Calculated properties

[PBE+D3] chalcopyrite ZnGeAs2 (I-42d): isotropic shear modulus = 39.2 GPa, isotropic Young's modulus = 98.4 GPa, isotropic Poisson's ratio = 0.255, elastic constant C11 = 102 GPa, elastic constant C12 = 49.2 GPa, elastic constant C13 = 49.5 GPa
[r2SCAN] AuAgTe4 (P2/c): isotropic Young's modulus = 45.9 GPa, isotropic Poisson's ratio = 0.253, elastic constant C11 = 59.0 GPa, elastic constant C12 = 22.6 GPa, elastic constant C13 = 21.9 GPa, elastic constant C33 = 75.3 GPa
[optB86b-vdW] MgAl2O4 spinel (Fd-3m) (remark: without LO-TO splitting): top optical phonon = 745 cm⁻¹ [measured: highest zone-centre phonon = 768 cm⁻¹ (cubic spinel, single crystal, confocal Raman)]
[r2SCAN] cubic double perovskite WZnBa2O6: cohesive energy = 5.74 eV per atom
[evGW0] rock-salt SnTe (Fm-3m), on the r2SCAN structure: calculated least direct gap = 0.32 eV [measured: band gap = 0.18 eV (NaCl type, at L)]
[optB86b-vdW] α-SnSe (Pnma): lattice constant a = 11.590 Å, lattice constant b = 4.187 Å, lattice constant c = 4.455 Å [measured: a = 11.502, b = 4.153, c = 4.443 Å (alpha-SnSe, GeS type, orthorhombic Pnma, Pnma setting, powder x-ray diffraction, on the paper's own axes)]
[revTPSS] CuAl2-type NiZr2: longitudinal speed of sound = 4.70 km/s, transverse speed of sound = 1.87 km/s, Debye temperature = 238 K [measured: longitudinal speed of sound = 4.3 km/s (tetragonal CuAl2-type, 300 K, ultrasonic sound velocity), transverse speed of sound = 1.801 km/s (tetragonal CuAl2-type, 300 K, ultrasonic sound velocity), Debye temperature = 228 K (polycrystal, 295 K, from elastic constants, from measured room-temperature speeds of sound)]
[rVV10] inyoite (CaB3O3(OH)5·4H2O): energy of formation = -1.6 eV per atom
[BLYP] In2Li2GeSe6 (Cc): lattice constant a = 13.332 Å, lattice constant b = 7.812 Å, lattice constant c = 13.242 Å, cell angle β = 109.70 degrees [measured: a = 12.723, b = 7.453, c = 12.67 Å (single crystal, 296 K, single-crystal diffraction, on the paper's own axes)]
[B3LYP] PrH2 (Fm-3m): energy of formation = -0.7 eV per atom [measured: formation enthalpy = -207.9 kJ/mol]
[RPBE] vaesite (NiS2): energy of formation = -0.1 eV per atom [measured: formation enthalpy = -130 kJ/mol]
[HISS] CdNa2Ge2Se6 (Cc), on the r2SCAN+rVV10 structure: calculated band gap = 2.8 eV
[MS2] ZrSeS (P3m1): volume = 26 Å³ per atom
[BLYP] InGdBa2Se5 (Cmc21): lattice constant a = 4.400 Å, lattice constant b = 19.732 Å, lattice constant c = 13.801 Å [measured: a = 4.269, b = 18.79, c = 13.269 Å (153 K, diffraction, on the paper's own axes)]
[HISS] wurtzite MgTe (P63mc), on the r2SCAN+rVV10 structure: calculated band gap = 3.8 eV [measured: band gap = 3.49 eV (β, wurtzite, direct)]
[r²SCAN+D4, with HSE06's ε∞] perovskite RbMnF3 (Pm-3m): static permittivity = 8 [measured: static permittivity = 8 (298 K, approximate, 100 Hz to 10 MHz, bridge method)]